First-principles data

Compound	Space group	Case	experiment	Method	Remark	Result
CdI2-type PdTe2 (10-10)	-	14.2 Å thick	-	rev-vdW-DF2	-	D(E) averaged from about 0.2 eV below to about 0.2 eV above EF 0.396 states/eV per atom
TiVS4	P2/m	sheet, 1 layer	-	PBE+D3(BJ)	-	D(E) averaged from about 0.2 eV below to about 0.2 eV above EF 0.560 states/eV per atom
ordered GaSe0.5S0.5	P63mc	free-standing 2D crystal, 4-layer-thick film	-	r2SCAN+D3(BJ)	doubtful	VBM depth below vacuum 5.27 eV
FeTi intermetallic	Pm-3m	-	volume = 13.18 Å³/atom (diffraction)	EAM (force field)	-	mean atomic volume 14.1 A^3/atom
GeTe	-	free-standing 2D crystal	-	PBE	-	conduction band minimum below the vacuum level 3.37 eV
ordered In0.5Al0.5N	R3m	oxygen on the nitrogen site (next to 1 Al and 3 In), substitution level 1/14	-	r2SCAN	-	lattice constant a 3.294 Å; unit-cell parameter c 16.56 Å; avg. dopant–NN distance (4 neighbors) 2.089 Å; volume change per atom 0.350 %
CdHgSTe	R3m	(11-20) surface, 4.4 Å film	-	HSE06	-	calculated bandgap 2.39 eV
ordered Ge0.25Si0.75O2	Cmmm	silver on the silicon site (site 1 of 2), substitution level 1/12	-	HSE06@PBE	-	calculated largest eigenvalue gap in the neighborhood of the Fermi level 3.156 eV; calculated electronic gap between occupied and empty levels 1.686 eV; total spin magnetic moment of the cell 1 μB; max. atomic spin moment ms 0.397 μB
yttrium scandium fluoride YSc2F9	P-3m1	-	-	PBE	-	polycrystalline transverse sound velocity 3.660 km/s; elastic Debye temperature θD 464.2 K
Bi2Sb2Se3Te3	Cm	sheet, 2 layers	-	HSE06@PBE	doubtful	VBM depth below vacuum 5.49 eV
ordered Sn0.5Si0.5O2	P21	neutral oxygen interstitial, 24-site supercell	-	PBE	-	maximum displacement of a host atom from its unrelaxed position 0.873 Å
boehmite (HAlO2)	Cmc21	free-standing 2D crystal, 1L	-	PBE+D3(BJ)	-	calculated bandgap 4.28 eV